DFT results

1. Na3Ag2SbO6 (C2/m, monoclinic): r²SCAN computed band gap 0.75 eV
2. BiMg2RhO6 (R3): r²SCAN computed band gap 0.14 eV
3. Fe(AsF3)2(AsF6)2 (P2_1/c, monoclinic): HSE computed band gap 4.10 eV
4. TaPCl10 (P-1, triclinic): HSE computed band gap 3.89 eV
5. Ti2Pd4Au3 (C2/m, monoclinic): r²SCAN computed band gap 0.00 eV
6. C18H18GeSn (P-1): HSE computed band gap 4.95 eV
7. RbScSnI6 (P312, trigonal): HSE computed band gap 2.91 eV
8. Rb2LiTiCl6 (C2/m, monoclinic): HSE computed band gap 2.74 eV
9. Ra2HgF8 (Immm, orthorhombic): HSE computed band gap 0.00 eV
10. NaBePO4 (sodium beryllium phosphate) (I-4, tetragonal): HSE computed band gap 7.79 eV
11. BaIn2SnBr6 (R3, rhombohedral): r²SCAN+rVV10 computed band gap 2.54 eV
12. MoSeS (molybdenum sulfide selenide) (P-6m2, hexagonal): GW (G0W0 from r²SCAN) computed band gap 0.96 eV; vs measured: MoSeS (P3m1): band gap 1.96 eV (film, 1 layer, 13 K, scanning tunnelling spectroscopy)